Simulation summary

We ran GGA-PBEsol on the (0001) surface of α-quartz SiO2 in P3221 (9.1 Å film) and found that its electron affinity is 4.66 eV. As measured, SiO2 (phase not stated) has an electron affinity of 0.9 eV.

We ran GGA-PBE on the (10$\bar{1}$0) surface of Ta$_{2}$NbC$_{3}$ in P$\bar{3}$m1 (5.5 Å thin film) and found that its average nearest-neighbor distance is 2.049 Å, its film thickness (nucleus to nucleus) is 4.319 Å and its minimum nearest-neighbour distance is 2.015 Å.

When S substituting for Te (site 3 of 4) in Cd5SeTe4 in Cm (1 in 12) is calculated with GGA-PBE, the substitution energy is -0.21 eV.

We ran GGA-PBE on the (100) surface of SrFe$_{2}$As$_{2}$ in I4/mmm (6.0 Å thin film) and found that its electronic density of states near the Fermi level (within about 0.2 eV) is 0.873 states/eV per atom, its spin polarization around the Fermi energy is -12.52 % and its maximum spin magnetic moment on a single atom is 2.214 μB.

When the (010) surface of α-V$_{2}$O$_{5}$ (5.8 Å thin film) is calculated with PET-MAD-S 1.6 (machine-learned potential), the surface energy is 0.73 J/m2.

We ran r2SCAN meta-GGA on ordered WGe$_{0.5}$Si$_{1.5}$ in P2/m and found that its electronic density of states near the Fermi level (within about 0.4 eV) is 0.124 states/eV per atom.

When a neutral Se vacancy defect (next to 3 Mo) in ordered W$_{0.5}$Mo$_{0.5}$Se$_{2}$ in P$\bar{6}$m2 ((0001)-oriented, in-plane biaxial strain of -1.6%, supercell size 24 atoms) is calculated with optB88-vdW, the calculated max. energy gap near E$_{F}$ is 0.383 eV and the calculated gap between the highest occupied and lowest unoccupied levels is 0.383 eV. Experimentally, W0.5Mo0.5Se2 (monolayer, P63/mmc) has an optical gap of 1.65 eV (monolayer, 12 K, photoluminescence).

When Ga$_{12}$TeS$_{5}$Se$_{6}$ in P31m is calculated with PBE+D3(BJ), the calculated density is 4.642 g cm⁻³, the average nearest-neighbor distance is 2.429 Å, the unit-cell parameter a is 6.462 Å, the unit-cell parameter c is 15.81 Å, the average bond length from Te to its 3 closest atoms is 2.643 Å and the average bond length from S to its 3 closest atoms is 2.380 Å.

When a sheet of alpha-SnO in P4/nmm (3 layers) is calculated with r2SCAN+D3(BJ), the average nearest-neighbor distance is 2.222 Å, the thickness t measured between outermost atomic centres is 12.03 Å and the avg. interlayer spacing is 4.847 Å.

We ran r2SCAN meta-GGA on the (0001) surface of beta-Ge3N4 in P63/m (4.6 Å film) and found that its calculated E$_{g}$ (direct) is 0.760 eV.

We ran PET-MAD-S 1.6 (machine-learned potential) on ordered Ge$_{1.5}$Sn$_{0.5}$SiN$_{4}$ in Pm and found that its bulk modulus K is 168 GPa.

When LiCuAg$_{6}$O$_{4}$ in I222 is calculated with GGA-PBE (remark: doubtful: the cell and its end members may not have kept one structure), the mixing enthalpy with respect to Ibam LiAg$_{3}$O$_{2}$ and Ibam CuAg$_{3}$O$_{2}$ is 5.937 meV atom⁻¹.

When a sheet of 6R-PbI2 in R-3m (4 layers) is calculated with rev-vdW-DF2, the electron affinity is 4.06 eV.

When Sn$_{4}$Ge$_{3}$ in C2/m is calculated with r2SCAN meta-GGA (remark: doubtful), the electronic density of states near the Fermi level (within about 0.2 eV) is 0.430 states/eV per atom.

When the (11$\bar{2}$0) surface of ordered ZnS$_{0.5}$Se$_{0.5}$ in R3m (3.9 Å thin film) is calculated with HSE06@PBE, the calculated band gap is 3.71 eV.

When Zr6Co4GeSi5 in Cm is calculated with GGA-PBEsol, the electronic density of states near the Fermi level (within about 0.4 eV) is 0.755 states/eV per atom.

We ran DFT-LDA on ordered In$_{0.5}$Al$_{0.25}$Ga$_{0.25}$As$_{0.75}$Sb$_{0.25}$ in Pm and found that its Voigt–Reuss–Hill shear modulus is 30.81 GPa, its Young's modulus (Voigt–Reuss–Hill average) is 79.19 GPa, its maximum zone-centre vibrational frequency of the computational cell is 340.2 cm⁻¹, its mixing enthalpy with respect to Amm2 In$_{2}$Ga$_{2}$As$_{3}$Sb and Amm2 In$_{2}$Al$_{2}$As$_{3}$Sb is 0.331 meV atom⁻¹, its Poisson's ratio (Hill) is 0.285 and its empirical-model Hv is 4.652 GPa.

We ran SevenNet-0 (machine-learned potential) on a neutral Cu vacancy defect in ordered CuIn$_{0.5}$Al$_{0.5}$O$_{2}$ in R$\bar{3}$m (pure-element reservoirs, 32-atom supercell) and found that its defect formation enthalpy ΔH$_{f}$ is 0.82 eV.

We ran HSE06 hybrid DFT on a neutral Ge vacancy defect in ordered Sn$_{0.5}$Ge$_{0.5}$O$_{2}$ in Cmmm (24 atoms/cell) (remark: doubtful) and found that its calculated max. energy gap near E$_{F}$ is 1.165 eV and its net μ$_{spin}$ per cell is 4 μB.

When the (100) surface of TaNbN2 in Imm2 (4.4 Å film) is calculated with GGA-PBE, the average nearest-neighbor distance is 2.109 Å, the film thickness (nucleus to nucleus) is 2.827 Å and the minimum nearest-neighbour distance is 2.048 Å.

When L12-ordered Fe$_{3}$Pt is calculated with GGA-PBEsol, the unit-cell parameter a is 3.674 Å. Experimentally, it has a = 3.72 Å.

We ran GGA-PBE on W₂V₂S₇Te in P3m1 and found that its electronic density of states near the Fermi level (within about 0.4 eV) is 0.381 states/eV per atom, its spin polarization around the Fermi energy is -24.41 % and its maximum spin magnetic moment on a single atom is 0.683 μB.

When a neutral Hf vacancy in SnHfO4 in Cmmm (24-atom cell) is calculated with GGA-PBEsol, the mean outward NN displacement Δr around the defect is 0.145 Å and the maximum host-atom displacement Δr$_{max}$ is 0.170 Å.

When the (001) surface of ST12 Ge (film thickness: 5.3 Å, termination: H) is calculated with GGA-PBE (remark: doubtful: it includes the strain energy of another functional's geometry), the surface energy γ relative to the bulk crystal and gas-phase H$_{2}$ is 0.490 J/m2.

We ran LAK on the (11-20) surface of YSeH in P-6m2 (5.7 Å film) and found that its VBM depth below vacuum is 4.63 eV.

We ran r2SCAN meta-GGA on a neutral O vacancy defect (site 6 of 7) in Cd$_{2}$Zn$_{5}$O$_{7}$ in R3m (pure-element reservoirs, 42-atom supercell) (remark: doubtful: it includes the strain energy of another functional's geometry) and found that its defect formation enthalpy ΔH$_{f}$ is 3.84 eV.

When a Ca atom occupying an Y lattice site in MgYAg in P31m (1 out of 9) is calculated with vdW-DF2, the electronic density of states near the Fermi level (within about 0.4 eV) is 0.857 states/eV per atom.

We ran GGA-PBEsol on ordered LiGa$_{0.5}$Al$_{0.5}$O$_{2}$ in C2/m and found that its E$_{f}$ is -2.42 eV atom⁻¹.

We ran GGA-PBE on a neutral O vacancy defect (next to 4 Sr) in Sr$_{2}$Ta$_{2}$O$_{7}$ in Fd$\bar{3}$m (pure-element reservoirs, 44-atom supercell) and found that its defect formation enthalpy ΔH$_{f}$ is 5.41 eV.

We ran GGA-PBE on the (11$\bar{2}$0) surface of InGa$_{2}$As$_{2}$Sb in P3m1 (8.5 Å thin film) and found that its surface energy is 0.33 J/m2.

We ran optB88-vdW on a sheet of Bi2Te3 in R-3m (2 layers) and found that its electron affinity is 4.67 eV. As measured, Bi2Te3 (R-3m) has an electron affinity of 5.2 eV.

We ran HSE06@PBE on a freestanding sheet of H$_{2}$CdO$_{2}$ in P$\bar{3}$m1 (N = 2 layers) and found that its VBM depth below vacuum is 5.63 eV.